Computed values

When the indium gallium sulfide InGaS3 [P63/mmc, No. 194] is calculated with PET-MAD-S 1.6 (machine-learned potential), the minimum optical phonon frequency ω_min at the Γ point (imaginary modes negative) is -142.7 cm^-1.
When the platinum cobalt silicide PtCo2Si6 [P-3m1, No. 164] is calculated with DFT-r2SCAN, the formation energy from the elements is -0.42 eV/atom.
When rutile germanium dioxide [P42/mnm, No. 136] is calculated with PET-MAD-S 1.6 (machine-learned potential), the minimum optical phonon frequency ω_min at the Γ point (imaginary modes negative) is 169.9 cm^-1.
We ran DFT-PBE on Ag2MnGeSe4 [I-42m] (remark: not the ground state) and found that its total magnetic moment per atom is 0.62 μ_B/atom.
We ran SevenNet-l3i5 (machine-learned potential) on the strontium titanium ruthenium oxide Sr2TiRuO6 [I4/m, No. 87] (remark: without LO-TO splitting) and found that its highest optical phonon frequency at Γ is 742 cm^-1.
We ran DFT-PBE on the calcium niobium tin oxide Ca2NbSnO6 [Pmm2, No. 25] and found that its calculated density is 4.662 g cm⁻³, its mean distance to the closest neighbouring atom is 2.088 Å, its lattice parameter a is 4.073 Å, its lattice parameter b is 8.132 Å, its lattice constant c is 4.170 Å and its average nearest-neighbor distance at the 5-coordinate Nb site is 2.001 Å.
We ran DFT-PBE on intermetallic MnCoNi6 [P4/mmm, No. 123] (uniaxial strain ε = +3% along [001]) and found that its mean density of states in a window of roughly ±0.2 eV centred on EF is 1.151 states/eV per atom, its spin polarization ratio near the Fermi energy is -65.81 %, its maximum local spin moment is 3.389 Bohr magnetons, its strain energy is 5.044 meV per atom and its uniaxial tensile stress (negative in compression) is 4.767 GPa.
When Ir4GeSi3 [Pm, No. 6] (cell parameters taken from Pt4GeSi3) is calculated with DFT-PBEsol, the mean distance to the closest neighbouring atom is 2.431 Å and the average nearest-neighbor distance at the 10-coordinate Ir site is 2.698 Å.
We ran DFT-PBEsol on the strontium calcium niobium oxide SrCaNb2O6 [Fm-3m, No. 225] and found that its Poisson's ratio (Voigt–Reuss–Hill average) is 0.323, its aggregate compressional wave velocity VP is 7.431 km s⁻¹, its isotropic aggregate VS is 3.800 km s⁻¹ and its Debye temperature ΘD from the average sound velocity is 541.9 K.
We ran DFT-PBE on AlBN2 [R3m] (+0.5% biaxial strain in the (0001) plane) and found that its minimum optical phonon frequency ω_min at the Γ point (imaginary modes negative) is 304.2 cm^-1.
When the magnesium zinc oxide Mg2Zn3O5 [Imm2, No. 44] is calculated with PBE+D3(BJ) (remark: doubtful: it includes the strain energy of another functional's geometry), the formation energy from the elements is -1.98 eV/atom.
When In4Al2Sb3As3 [Pmm2, No. 25] is calculated with PET-OMAD-S (machine-learned potential), the incompressibility is 50 GPa.
We ran PBE+U on RbMgCrF7 [Cmcm] and found that its cell volume per atom is 13.4 Å³ per atom.
We ran PBE+D3(BJ) on AgGaSSe [Pm, No. 6] and found that its lattice parameter b is 3.786 Å, its lattice constant c is 10.41 Å, its calculated density is 6.332 g cm⁻³, its interaxial angle β in the conventional cell is 90.18 degrees and its minimum distance from Ag to its nearest neighbors is 2.521 Å.
When alpha-silicon nitride [P31c, No. 159] (biaxial ε∥ = +1%, (0001) plane) is calculated with r2SCAN0, the calculated direct band gap is 7.130 eV. In the lab, unstrained Si3N4 (P31c) shows an optical gap of 5.6 eV (powder, diffuse reflectance edge).
We ran MACE-MPA-0 (machine-learned potential) on the barium indium niobium oxide Ba4InNbO8 [C2/m, No. 12] (biaxial ε∥ = +2%, (100) plane) and found that its cell volume per atom is 17.7 Å³ per atom.
We ran DFT-r2SCAN on a 2D sheet of Sc2SSeTe and found that its calculated direct band gap is 1.675 eV.
We ran mBJ on Zn2SiO4 (zinc silicate) [I-42d, No. 122] (biaxial ε∥ = +1.5%, (001) plane) and found that its calculated electronic band gap is 4.80 eV. Experiment gives unstrained Zn2SiO4 (willemite, R-3) a band gap of 5.4 eV.
We ran PET-OMat-S (machine-learned potential) on NiSi [F-43m] and found that its relative energy vs. the Pnma polymorph is 717.6 meV per atom.
When Ge7Si5 [R3, No. 146] is calculated with DFT (LDA) (remark: doubtful: the gap is so narrow that the bands may be inverted), the hole eff. mass (directional harmonic avg.) is 0.136 m_0.
When intermetallic MgY4ScRh2 [R-3m, No. 166] is calculated with PET-OMat-S (machine-learned potential), the incompressibility is 62 GPa.
We ran DFT-r2SCAN on the tantalum tungsten carbide Ta2WC3 [C2/m, No. 12] (at 5 gigapascals) and found that its mean density of states in a window of roughly ±0.4 eV centred on EF is 0.346 states/eV per atom.
When the aluminum vanadium carbide AlVC2 [P3m1, No. 156] (biaxial ε∥ = +2%, (0001) plane) is calculated with DFT-PBEsol, the mean density of states in a window of roughly ±0.2 eV centred on EF is 0.290 states/eV per atom and the direction-averaged in-plane stress σip (positive for tension) is 8.651 GPa.
We ran MACE-MPA-0 (machine-learned potential) on Ge2Ga2S5 [P-3m1, No. 164] (remark: doubtful: it includes the strain energy of another functional's geometry) and found that its formation energy from the elements is -0.37 eV/atom.